First-principles data

MnRu₂Sn intermetallic [R-3m], at the lattice parameters of MnRu₂Ga
functional: rev-vdW-DF2
net moment: 0.00 μB/atom

calcium rhenium fluoride CaReF₆ [R-3], (11-20) in-plane biaxial strain of -1%
functional: HSEsol
net moment: 0.38 μB/atom

iron cadmium selenide FeCd₃Se₄ [P-42m]
functional: HSE
net moment: 0.00 μB/atom

strontium vanadium oxide SrVO₂ [R-3m]
functional: HSE
remark: not the ground state
net moment: 0.75 μB/atom

lanthanum cobalt nickel phosphide LaCoNiP₂ [I-4m2]
functional: HSE
net moment: 0.44 μB/atom

Ru₃PtNi₂ intermetallic [P3m1]
functional: AM05
net moment: 0.18 μB/atom

IrNi₄ intermetallic [I4/m]
functional: N12
net moment: 0.22 μB/atom

Hf₂Mn₃Fe intermetallic [R-3m], +2% strain applied along the [0001] axis
functional: HSEsol
net moment: 1.81 μB/atom

CoSn2I6 [C2/m]
functional: r²SCAN
net moment: 0.33 μB/atom

Mn₂CoAl intermetallic [F-43m], +0.5% strain applied along the [001] axis
functional: GGA-PBEsol
remark: doubtful
net moment: 0.50 μB/atom
measured: unstrained Mn2CoAl (inverse Heusler, F-43m): saturation moment per atom = 0.487 μB (arc-melted)

MnSeTe [P3m1]
functional: MS2
net moment: 1.02 μB/atom

YFeAl₂ intermetallic [Cmcm]
functional: HSE12s
remark: doubtful: the cell isn't fully relaxed
net moment: 0.68 μB/atom

Hf2VS3Se3 [P3m1]
functional: rVV10
net moment: 0.12 μB/atom

copper aluminum gallium oxide CuAlGaO₄ [Imma]
functional: PBEsol+D3
net moment: 0.14 μB/atom

Na2RuBr6 [Fm-3m]
functional: LAK
net moment: 0.22 μB/atom

titanium tungsten chromium carbide TiWCrC₃ [P3m1]
functional: HSE
net moment: 0.38 μB/atom

NiAgCu3 [R3m]
functional: r²SCAN
net moment: 0.08 μB/atom

plutonium trichloride [P6₃/m], (0001) in-plane biaxial strain of +1.5%
functional: PBEsol+SOC
net moment: 1.17 μB/atom

Ti₃Pt₂Au intermetallic [P4/mmm], at the lattice parameters of Sc₃Pt₂Au
functional: OFR2
net moment: 0.44 μB/atom

LaEuPo₂ [P4/mmm], sheared by +2.25% between the [001] and [100] axes
functional: HSE
net moment: 1.76 μB/atom

Cs2KCuF6 [Fm-3m], -2.4% biaxial strain in the (111) plane
functional: HSE12
net moment: 0.20 μB/atom

copper iron antimonide CuFeSb [P4/nmm]
functional: GGA-PBEsol
net moment: 0.74 μB/atom
measured: saturation moment per atom = 0.5667 μB (polycrystal, 2 K, SQUID magnetometry)

Hf₈Co₂MgAg intermetallic [I4/mmm]
functional: optPBE-vdW
net moment: 0.07 μB/atom

nickel tin fluoride NiSnF₆ [R-3]
functional: LDA+U
net moment: 0.25 μB/atom